Calculated properties

- vacancy-ordered double perovskite SnCs2Cl6, under uniaxial strain of +1.6% in the [001] direction: WC calculated smallest direct gap 2.578 eV [experiment: unstrained SnCs2Cl6 (Fm-3m): optical gap 4.53 eV (powder, diffuse reflectance)]
- SnZrBa2O6 in P4/mmm, under uniaxial strain of -1% in the [001] direction: HSE06@PBE calculated smallest direct gap 4.407 eV [experiment: unstrained BaZr0.5Sn0.5O3 (alloy, Pm-3m): band gap 4.2 eV (UV-vis diffuse reflectance at room temperature)]